{"compound": "Mg3Sb2", "space_group": "P-3m1", "method": "PET-OMat-S (machine-learned potential)", "cell volume per atom [Å3/atom]": 26.5, "experiment": "volume 26.18 Å³/atom (diffraction)"}